Computed values

When rhombohedral In2PbFeCl6 [R-3, No. 148] (under uniaxial strain of -2.4% in the [11-20] direction, other dimensions fixed) is calculated with r²SCAN, the max. atomic spin moment ms is 3.443 μ_B.
We ran LDA on orthorhombic GeSb2S2Te2 [Imm2, No. 44] and found that its formation energy is -0.1 eV/atom.
When cubic sodium tetrathioarsenate (Na3AsS4) [I-43m, No. 217] is calculated with r²SCAN, the formation energy is -0.9 eV/atom.
We ran GGA-PBEsol on CuMoSe4 [P-1] and found that its unit-cell edge length a is 5.507 Å, its b is 6.081 Å, its c-axis length is 7.251 Å, its crystallographic density Dx is 6.619 g cm⁻³ and its average nearest-neighbor distance ⟨dNN⟩ is 2.405 Å.
Measurements on unstrained RuSi (P213) find a band gap of 0.26 eV (electrical transport). When FeSi-type ruthenium monosilicide (biaxially strained by +1.5% in the (111) plane) is calculated with HISS, the theoretical min. direct gap is 1.085 eV.
We ran r2SCAN0 on Bi2InSe4Cl [C2/m] and found that its theoretical min. direct gap is 2.845 eV.
When triclinic C6H4F4Br2P2 [P-1, No. 2] (4.5 GPa) is calculated with HSE06+D3, the longest C–neighbour distance in the first coordination sphere is 1.341 Å and the ΔV/V is -23.02 %.
We ran MS-PBEl on triclinic C10H6Cl2AuI4N2 [P-1, No. 2] and found that its theoretical electronic band gap is 0.0 eV.
When trigonal Ba3Sc2HfO9 [P-3m1, No. 164] (biaxially strained by -1% in the (0001) plane) is calculated with rSCAN, the density of electronic states g(E) within roughly 0.4 eV on either side of the Fermi level is 0.789 states/eV per atom.
When monoclinic LiBi4Nb3O14 [C2/c, No. 15] ([001]–[010] shear strain: +1.5%) is calculated with LDA, the electron effective mass m* is 1.13 m_e.
When orthorhombic Ir2PtNi [Cmcm, No. 63] is calculated with MS-PBEl (remark: doubtful: the average over energy may be far from the value at the Fermi level itself, and can even change the other way), the density of electronic states g(E) within roughly 0.2 eV on either side of the Fermi level is 1.256 states/eV per atom.
We ran LDA on 1T-zirconium(IV) telluride [P-3m1, No. 164] (+2% uniaxial strain parallel to [11-20]) and found that its density of electronic states g(E) within roughly 0.2 eV on either side of the Fermi level is 0.336 states/eV per atom, its Fermi velocity averaged over the Fermi surface is 5.440 10⁵ m/s, its strain energy is 2.214 meV per atom and its uniaxial normal stress (compression negative) is 1.412 GPa.
We ran rev-vdW-DF2 on hexagonal ordered AlTe0.5Se0.5 [P-6m2, No. 187] and found that its V/N is 28 Å³ per atom.
We ran WC on HfCo2NiSi5 [P3m1] (+1.6% uniaxial strain along [0001]) and found that its theoretical electronic band gap is 0.0 eV.
When trigonal ordered MnSb0.5As0.25P0.25 [P-3m1, No. 164] is calculated with SevenNet-0 (machine-learned potential), the V/N is 16 Å³ per atom.
When tetragonal ScIrFeB2 [I-4m2, No. 119] is calculated with HSE06, the bulk modulus is 222 GPa.
We ran SevenNet-0 (machine-learned potential) on trigonal CrVMoN3 [P3m1, No. 156] and found that its elastic stiffness constant C11 is 338.3 GPa, its elastic stiffness constant C12 is 344.8 GPa, its elastic stiffness constant C13 is 315.6 GPa, its elastic stiffness constant C33 is 380.9 GPa and its elastic stiffness constant C44 is 39.17 GPa.
We ran SCAN+rVV10 on hexagonal UFe3B2 [P6/mmm, No. 191] (biaxially strained by +4.5% in the (0001) plane) and found that its density of electronic states g(E) within roughly 0.2 eV on either side of the Fermi level is 0.864 states/eV per atom, its strain energy is 70.66 meV per atom and its average in-plane normal stress (+ tensile, − compressive) is 23.07 GPa.
When orthorhombic lutetium sesquisulfide (Lu2S3) [Pnma, No. 62] (+1% uniaxial strain parallel to [001]) is calculated with r²SCAN, the V/N is 20 Å³ per atom.
We ran r2SCAN+D3(BJ) on trigonal Er2CCl2 [P-3m1, No. 164] and found that its theoretical electronic band gap is 0.0 eV.
When tetragonal ordered Mg0.5Hg0.25Zn0.25S [I-42m, No. 121] ([100]–[001] shear strain: +0.75%) is calculated with GLLB-SC, the hole conductivity effective mass (directional harmonic mean) is 0.551 m_e.
We ran CAM-B3LYP on monoclinic NaMg2AlSeS3 [Cm, No. 8] (biaxially strained by -2% in the (010) plane) and found that its theoretical electronic band gap is 7.0 eV.
We ran PBEsol+DMFT on hexagonal ordered Ta0.5Nb0.5Ir3 [P-6m2, No. 187] and found that its largest long-lived d-shell local moment in the paramagnetic state is 0.000 μ_B, its largest instantaneous d-shell moment m_inst is 1.701 μ_B and its quasiparticle mass enhancement is 1.004.
We ran PET-OMat-S (machine-learned potential) on orthorhombic Fe2AlGe [Fmm2, No. 42] and found that its formation energy is -0.2 eV/atom.